Simulation summary

Calculations on Ni2HTeO6 in P1 with r2SCAN meta-GGA yield a ρ of 5.55 g/cm3, a ΔE vs. competing phases of 60 meV atom⁻¹ and an energy of cohesion of 4.14 eV per atom.
Calculations on monoclinic Na₂CdGe₂Se₆ in No. 9 with r2SCAN+rVV10 yield a formation energy of -0.7 eV per atom.
Calculations on orthorhombic Ca₆Tl₅ in No. 71 with r2SCAN+rVV10 (remark: the magnetic order is undecided) yield a maximum magnetic moment on an individual atom of 0.13 Bohr magnetons, a magnetisation μ_0M of 0.03 T, an absolute DOS spin polarization at E_F of 47 % and an energy by which FM order is favored over the best competing order of 2 meV per magnetic atom.
With r2SCAN meta-GGA, we obtain for BaIn2 in Imma a magnetic moment of 0.0 μ_B/atom.
Calculations on cubic MgHfIr₂ in No. 225 with r2SCAN meta-GGA yield an average volume per atom of 16 Å3/atom.
Calculations on Fe5Ni2 in I4/mmm (elements: metals) with r2SCAN meta-GGA yield a lowest antisite pair formation energy of 0.42 eV.
With r2SCAN meta-GGA, we obtain for cubic ScFePd₆ in No. 225 a ρ of 10.20 g/cm3, a ΔE vs. competing phases of 24 meV atom⁻¹, an energy of cohesion of 4.65 eV per atom and an electronic density of states at the Fermi level N(E_F) of 0.49 per eV per atom.
With r2SCAN meta-GGA, we obtain for the (10-12) trigonal Zr₃C₂N surface in No. 164 (remark: on (10−12), with the saddle 0.52 eV below the gas) a r²SCAN barrier height E_b for dissociative chemisorption of gaseous H₂O of 0.00 eV.
Calculations on cubic Zr₄Ni₂N in No. 227 with HSE06 hybrid DFT yield a calculated energy gap of 0.0 eV.
With HSE06 hybrid DFT, we obtain for chalcopyrite ZnGeP₂ in No. 122 a calculated direct band gap of 2.01 eV and a calculated band gap with SOC of 1.86 eV. In experiments on it, the smallest direct gap is 2.37 eV (chalcopyrite, 298 K) and the band gap is 2.2 eV (chalcopyrite, 0 K, direct).
Calculations on tetragonal ThAsSe in No. 129 with r2SCAN meta-GGA yield a formation energy of -1.6 eV per atom.
With r2SCAN+U, we obtain for the (111) surface of ZnMo2O4 in Fd-3m (remark: with the H2O split) a H₂O adsorption energy at a metal or metalloid cation site of -1.87 eV and an E_ads(H₂O) − E_ads(NH₃) on a metal or metalloid ion of -0.15 eV.
Calculations on the (100) triclinic Cu₁₆Hg₈AuSi₇Te₂₄S₈ surface in No. 1 with r2SCAN+rVV10 yield a specific surface energy of 0.5 J/m^2.
With r2SCAN meta-GGA, we obtain for orthorhombic PdSnSe₂ in No. 57 a ρ of 6.99 g/cm3, a ΔE vs. competing phases of 83 meV atom⁻¹, an energy of cohesion of 3.47 eV per atom and an electronic density of states at the Fermi level N(E_F) of 0.35 per eV per atom.
Calculations on monoclinic Ag₂MgSiS₄ in No. 7 with r2SCAN meta-GGA yield an electron DOS mass of 0.26 m_0, a DOS effective mass m_d* for holes of 1.61 m_0, a smallest vertical gap to the next band up among states near the conduction band edge of 0.97 eV, a smallest principal value of the conduction-band effective mass tensor of 0.25 m_0, a heaviest principal electron mass of 0.29 m_0 and a magnitude of the exchange splitting of the conduction band edge of 0.00 eV.
Calculations on triclinic Ca₂V₂O₇ in No. 2 with HSE06 hybrid DFT yield a HSE06 conduction-band complexity factor of 0.3, a smallest principal electron effective mass (HSE06) of 32.67 m_0, a smallest HSE06 direct gap between the first and second conduction bands near the band edge of 0.02 eV, an assured Fermi surface complexity factor for electrons from HSE06 of 0.3, an assured DOS mass m_d* for electrons from HSE06 of 13.52 m_0 and a HSE06 minimum same-k energy spacing from the lowest conduction band to the next near the conduction band minimum (up to 5 eV) of 0.02 eV.
With r2SCAN+rVV10, we obtain for the (001) orthorhombic Sc₅Ga₂Sb surface in No. 63 a workfunction of 3.0 eV.
Calculations on cubic Hf₃Zn₃N in No. 227 with r2SCAN meta-GGA yield an average volume per atom of 15 Å3/atom.
Calculations on the (10-10) hexagonal Yb₃Ge₅ surface in No. 189 with PET-MAD yield a ΔE_ads of undissociated NH₃ (relaxed and computed with an ML potential) of -0.83 eV.
With r2SCAN meta-GGA, we obtain for the (10-10) hexagonal Y₂Ge₃O₉ surface in No. 193 a specific surface energy of 0.7 J/m^2.
Calculations on the (10-10) surface of Zr5Pb3Si in P63/mcm with r2SCAN meta-GGA (remark: on (10−10), next to Zr) yield a dissociation barrier of adsorbed H₂ (r2SCAN) of 0.08 eV, an energy of dissociatively adsorbed H₂ with adjacent fragments, using the r²SCAN functional of -1.36 eV and a TS energy for H₂ bond scission calculated with the r2SCAN meta-GGA of -0.23 eV.
Calculations on rhombohedral LiSn₂P₂ in No. 166 with vdW-DF3-opt2 yield a ρ of 4.68 g/cm3, a ΔE vs. competing phases of 8 meV atom⁻¹ and an electronic density of states at the Fermi level N(E_F) of 0.31 per eV per atom.
Calculations on monoclinic Ti₆In₂O in No. 12 with r2SCAN meta-GGA yield a modulus of rigidity of 59 GPa and a modulus of elasticity in tension of 151 GPa.
Calculations on trigonal Sr₂Bi₂Te₅ in No. 164 with HSE06 with spin-orbit coupling yield a HSE06 band gap including spin–orbit coupling of 0.05 eV and a signed inversion gap at the HSE06 level (positive if normal, negative if inverted) of -0.10 eV.
Calculations on rhombohedral ZnSnAs₂ in No. 160 with r2SCAN+rVV10 yield a magnetic moment of 0.0 μ_B/atom.
With r2SCAN meta-GGA, we obtain for zircon-type CeSiO₄ an average volume per atom of 13 Å3/atom. Experimentally, it has a volume of 12.49 Å³/atom (diffraction).
With HSE06 hybrid DFT, we obtain for hexagonal HfMoN₂ in No. 194 a calculated energy gap of 0.0 eV.
Calculations on rhombohedral NaSmSe₂ in No. 166 with r2SCAN+rVV10 yield an average volume per atom of 26 Å3/atom.
With r2SCAN meta-GGA, we obtain for monoclinic AgCdInS₃ in No. 4 a ρ of 4.79 g/cm3, a ΔE vs. competing phases of 1 meV atom⁻¹ and an energy of cohesion of 3.19 eV per atom.
Calculations on interstitial Li in Mg2InSbN4 in Pmn21 with r2SCAN meta-GGA yield a ΔV on adding one Li atom of 8.9 Å^3 and a difference in total cell magnetic moment (with minus without one interstitial Li atom) of 0.00 Bohr magnetons.
With r2SCAN meta-GGA, we obtain for orthorhombic WMoB in No. 69 a ρ of 13.13 g/cm3, a ΔE vs. competing phases of 50 meV atom⁻¹ and an electronic density of states at the Fermi level N(E_F) of 0.61 per eV per atom.
Calculations on tetragonal UTi₄N₄ in No. 87 with r2SCAN meta-GGA yield a formation energy of -1.7 eV per atom.